First-principles data

compound  space group  system  functional  mean atomic volume [A^3/atom]  expt.
CoFe7N2  P4/mmm  -  SevenNet-l3i5 (machine-learned potential)  10.2  -
rutile NbO2  P42/mnm  -  PBE  12.0  NbO2 (I41/a): volume = 11.71 Å³/atom (diffraction)
hexagonal H2CdO2  -  -1% equibiaxial strain in (0001)  MACE-MPA-0+D3(BJ) (machine-learned potential)  10.0  unstrained H2CdO2 (Cm): volume = 9.85 Å³/atom (diffraction)
Nb4S3Se5  P3m1  -3% biaxial strain in the (0001) plane  PBE+D3(BJ)  18.7  -
Ti2SnPb3O9  No. 25  -  r2SCAN  13.1  -
NaCl-type MgTe  -  +1.5% equibiaxial strain in (001)  PBE  28.1  unstrained MgTe (P63mc): volume = 33.00 Å³/atom (diffraction)
Pb3C2Ge  No. 44  -  rev-vdW-DF2  23.0  -
ScAgF4  No. 166  -  r2SCAN  13.1  -
NiSi  No. 123  -  PBEsol  11.0  NiSi (Pnma): volume = 12.15 Å³/atom (diffraction)
MnCrP2  No. 164  -  LDA  11.7  -
matlockite-type BaFBr  -  -  r2SCAN  25.4  volume = 25.20 Å³/atom (diffraction)
Cu3Au-type Pt3Mn  -  -  PBEsol  14.6  volume = 14.83 Å³/atom (diffraction)